{"formula": "MgO6Sn2Zn", "sg": "R3", "xc": "rigid-ion Morse (force field)", "remark": "without LO-TO splitting", "highest phonon wavenumber at q = 0 (without LO–TO splitting) [cm-1]": 753}
{"formula": "HfMn2O9Sr3", "sg": "P4mm", "case": "-1.5% isotropic strain within the (001) plane", "xc": "DFT (PBEsol)", "mean atomic volume [Å³ per atom]": 11.8}
{"formula": "berlinite aluminum phosphate", "xc": "DFT (r2SCAN)", "average electron effective mass [m_e]": 0.51}
{"formula": "Ag3CuI4", "sg": "P-43m", "xc": "DFT (PBE)", "average electron effective mass [m_e]": 0.17}
{"formula": "Ba2TiZrO6", "sg": "P4/mmm", "xc": "DFT (PBEsol)", "theoretical smallest direct gap [eV]": 2.349}
{"formula": "GePd2Pt2Si3", "sg": "Pm", "case": "10 GPa", "xc": "DFT (r2SCAN)", "longest Pt–neighbour distance in the first coordination sphere [Å]": 2.929, "(V − V0)/V0 [%]": -5.107}
{"formula": "ordered AlAs0.5Sb0.5", "sg": "Pmn2_1", "case": "-3% [010] uniaxial strain", "xc": "DFT (PBEsol)", "remark": "doubtful", "static εr": 12.8}
{"formula": "PdPtTi6", "sg": "P4/mmm", "xc": "DFT (PBEsol)", "theoretical energy band gap [eV]": 0.00}
{"formula": "Ga3N6Sc2Y", "sg": "C2", "case": "cell parameters taken from YSc2Al3N6", "xc": "DFT (PBEsol)", "hole effective mass mh* harmonically averaged over directions [m_e]": 0.457}
{"formula": "PbSnSSe", "sg": "P4/mmm", "xc": "PET-OMat-S (machine-learned potential)", "mean atomic volume [Å³ per atom]": 27.6}
{"formula": "copper cobalt tin sulfide (Cu2CoSnS4)", "sg": "Fmm2", "case": "+2% [001] uniaxial strain", "measured": "unstrained Cu2CoSnS4 (I-42m): volume 19.63 Å³/atom (diffraction)", "xc": "SevenNet-0 (machine-learned potential)", "mean atomic volume [Å³ per atom]": 19.7}
{"formula": "GaO7VY2", "sg": "Cm", "case": "uniaxially strained by -2.25% along [010], zero transverse strain", "xc": "SevenNet-l3i5 (machine-learned potential)", "strain energy [meV atom⁻¹]": 3.482, "σ_uniaxial (tensile > 0) [GPa]": -3.295}
{"formula": "Ge2SbScTe5", "sg": "P3m1", "xc": "LAK", "theoretical smallest direct gap [eV]": 0.223}
{"formula": "Ge2MgO5W", "sg": "P3m1", "xc": "DFT (r2SCAN)", "remark": "doubtful", "DOS within ~0.2 eV of EF [states/eV per atom]": 0.296}
{"formula": "CdCoCuF6", "sg": "P-31c", "xc": "DFT (r2SCAN)", "largest local magnetic moment (spin contribution) [μ_B]": 2.820}
{"formula": "Rh2O3", "sg": "R-3c", "xc": "DFT (PBEsol)", "hole effective mass mh* harmonically averaged over directions [m_e]": 2.100}